Computed values

InGaS2 (indium gallium sulfide) (R3m), uniaxially strained by +0.5% along [0001]; SCAN+rVV10; calculated smallest direct gap: 1.454 eV
RbHgF (rubidium mercury fluoride) (P4/nmm); PBEsol+D3 (remark: doubtful: it relaxed to a cell whose proportions differ from the given one's by over 8%); bulk modulus: 39 GPa
SiC (Imm2), under 16 GPa; PET-MAD-S 1.6 (machine-learned potential); average volume per atom: 10 Å3/atom; vs experimental value: SiC (R3m) at ambient pressure: volume 10.33 Å³/atom (diffraction)
Rh7Al intermetallic (Fm-3m); DFT (LDA) (remark: doubtful: it includes the strain energy of another functional's geometry); E_form: -0.3 eV/atom
In4As2NP (Cm); DFT (PBEsol); bulk modulus: 67 GPa
NaRb2TlCl6 (sodium rubidium thallium chloride) (R-3); hybrid DFT (HSE06); average volume per atom: 30 Å3/atom
Mg3GeO (Pm-3m); r2SCAN+D3(BJ); E_form: -1.3 eV/atom
Pd3PtAg2S6 (palladium platinum silver sulfide) (P-3m1); WC; lowest optical phonon frequency at Γ (imaginary shown as negative): 65.27 cm^-1
Mg5PdSn intermetallic (P4/mmm); DFT (PBEsol); E_form: -0.3 eV/atom
chi-Co3W, -3% equibiaxial strain in (0001); hybrid DFT (HSE06) (remark: doubtful); lowest optical phonon frequency at Γ (imaginary shown as negative): 115.8 cm^-1
Hg6S2Te3Se (P1); optB86b-vdW (remark: doubtful: it includes the strain energy of another functional's geometry); E_mix (ref. Hg3SSe2 and Hg3STe2, both Cc): 2.237 meV/atom
MgLa2GeO6 (R-3), +1% uniaxial strain along [11-20]; DFT (PBEsol) (remark: doubtful: the cells may differ in a second way, such as a distortion that only some of them made, so their differences needn't come from the stated change); calculated band gap E_g: 3.9 eV
Pd3Cu (Pmmm); PET-OMAD-S (machine-learned potential); lowest optical phonon frequency at Γ (imaginary shown as negative): 92.83 cm^-1
InAlPSb (P3m1); DFT (r2SCAN); mass density: 4.448 g/cc; avg. NN distance r_NN: 2.497 angstrom; lattice constant a: 4.261 angstrom; c-axis length: 6.993 angstrom; ⟨d⟩ from the P site to its 4 NNs: 2.542 angstrom
NaAg4Br5 (sodium silver bromide) (I4/mmm), +1.6% equibiaxial strain in (001); MACE-MPA-0 (machine-learned potential); strain energy E_s: 1.634 meV/atom; mean in-plane stress (negative in compression): 0.599 GPa
Ir3Mg intermetallic (Cmmm); HSE12; lowest optical phonon frequency at Γ (imaginary shown as negative): 42.37 cm^-1
HfPb2 intermetallic (P21/m); DFT (PBEsol); lattice constant a: 4.268 angstrom; unit-cell parameter b: 4.405 angstrom; c-axis length: 8.087 angstrom; mass density: 13.42 g/cc; avg. NN distance r_NN: 3.078 angstrom; average distance from Hf to its 12 nearest neighbors: 3.283 angstrom
Hg3ZnS2Te2 (Pmm2), +1.2% biaxial strain in the (001) plane; PET-OMat-S+D3(BJ) (machine-learned potential); average volume per atom: 29 Å3/atom
TaRh2Ga (P4/mmm); DFT (r2SCAN); average volume per atom: 15 Å3/atom
HgHfI6 (mercury hafnium iodide) (R-3); r2SCAN0; calculated smallest direct gap: 2.522 eV
Zr2MoAu intermetallic (Fm-3m), fixed Ti2MoAu cell; DFT (r2SCAN); bulk resistivity at room temperature: 15 μΩ·cm
HfZrN (P3m1); DFT (r2SCAN) (remark: without LO-TO splitting); highest optical phonon frequency at Γ: 497 cm^-1
Ga3B2As5 (I-4m2); r2SCAN+rVV10; calculated band gap E_g: 0.4 eV
Mg2SiSe4 (Fd-3m); DFT (r2SCAN); hole effective mass (harmonic mean over directions): 0.600 m_0